Calculations on WMoSe6 (P4mm) with DFT (PBEsol) (remark: doubtful: it relaxed to a cell whose proportions differ from the given one's by over 8%) yield a volume of 33 Å^3/atom.
Calculations on BiSbSTe2 (R3m, #160) with PBEsol+D3(BJ) yield a volume of 28 Å^3/atom.
Calculations on Co3NiSb3As5 (Pm, #6) with PET-OMat-S (machine-learned potential) yield a volume of 18 Å^3/atom.
With r2SCAN meta-GGA, we obtain for CrH2 (I4/mmm) (remark: doubtful: it relaxed to a cell whose proportions differ from the given one's by over 8%) a volume of 7 Å^3/atom.
With AM05, we obtain for Pt3PdGeSi3 (Pm, #6) (+1% biaxial strain in the (010) plane) a volume of 15 Å^3/atom.
Calculations on NbWSi4 (C2/m, #12) (+1.5% biaxial strain in the (100) plane) with PET-OMat-S (machine-learned potential) yield a volume of 15 Å^3/atom.
With DFT (PBE), we obtain for Al4Ta3C6 (R-3m) a volume of 11 Å^3/atom.
Calculations on In4Ga3P6As (R3m) with DFT (PBE) yield a volume of 25 Å^3/atom.
With r2SCAN+SOC, we obtain for Fe (Fm-3m, #225) (remark: doubtful) a volume of 10 Å^3/atom. When Fe (Fm-3m) is measured, the volume is 11.58 Å³/atom (diffraction).
With DFT (PBE), we obtain for δ-NbN a volume of 11 Å^3/atom. When it is measured, the volume is 10.50 Å³/atom (diffraction).
With DFT (PBEsol), we obtain for In3PAsSb (Cm, #8) a volume of 29 Å^3/atom.
With DFT (PBE), we obtain for alpha-Sn (Fd-3m, #227) a volume of 37 Å^3/atom. When it is measured, the volume is 34.19 Å³/atom (diffraction).
With DFT (PBE), we obtain for HgCdSe2 (P3m1) a volume of 30 Å^3/atom.
Calculations on calcite-type CrBO3 with PBE+U yield a volume of 9 Å^3/atom. When it is measured, the volume is 8.59 Å³/atom (diffraction).
With r2SCAN meta-GGA, we obtain for Ga2NAs (Cm, #8) a volume of 17 Å^3/atom.
Calculations on Ba2RuMnBi4 (I-4m2) with MACE-MPA-0 (machine-learned potential) yield a volume of 32 Å^3/atom.
With RPBE, we obtain for PtInSn (F-43m) a volume of 23 Å^3/atom.
Calculations on ZnTe (P6422) with MACE-MPA-0 (machine-learned potential) yield a volume of 27 Å^3/atom. Experiment gives ZnTe (F-43m) a volume of 28.08 Å³/atom (diffraction).
With EAM (force field), we obtain for TaW2Mo (C2/m) (C2/m order with 44% unlike pairs) a volume of 16 Å^3/atom.
With PBE+U, we obtain for SmNiO3 (Pnma, #62) a volume of 11 Å^3/atom. In the lab, it shows a volume of 10.96 Å³/atom (diffraction).
With optB88-vdW, we obtain for B2 IrAl (Pm-3m, #221) (at 2 GPa) a volume of 14 Å^3/atom.
With r2SCAN meta-GGA, we obtain for SrPbSn2O6 (P4/mmm) (remark: doubtful) a volume of 13 Å^3/atom.
With DFT (PBEsol), we obtain for anti-K2NiF4-type Ca4Sb2O a volume of 25 Å^3/atom. In experiments on it, the volume is 25.53 Å³/atom (diffraction).
Calculations on NiAs-type PtSb (P63/mmc) (+2% biaxial strain in the (0001) plane) with SCAN yield a volume of 21 Å^3/atom. Measurements on unstrained PtSb (P63/mmc) find a volume of 20.20 Å³/atom (diffraction).
With MACE-MPA-0 (machine-learned potential), we obtain for ScNbO4 (P-4m2, #115) a volume of 11 Å^3/atom.
Calculations on AlGa3AsP3 (R3m, #160) with r2SCAN meta-GGA yield a volume of 21 Å^3/atom.
With DFT (PBE), we obtain for CaLaScO4 (I4mm, #107) a volume of 14 Å^3/atom.
With DFT-LDA, we obtain for D022 NbGa3 a volume of 15 Å^3/atom. Experimentally, it has a volume of 15.65 Å³/atom (293 K, diffraction).
Calculations on AuO2 (Fmmm, #69) (-1.5% biaxial strain in the (001) plane) with r2SCAN+rVV10 yield a volume of 15 Å^3/atom.
With r2SCAN meta-GGA, we obtain for antifluorite Mg2Ge (Fm-3m, #225) (at 3 GPa) a volume of 20 Å^3/atom.
Calculations on ordered Si0.5Ge0.5 (P63/mmc, #194) with DFT (PBEsol) yield a volume of 18 Å^3/atom.
Calculations on HfTi3 (Imm2) (+1.2% uniaxial strain along [100]) with DFT (PBEsol) yield a volume of 18 Å^3/atom.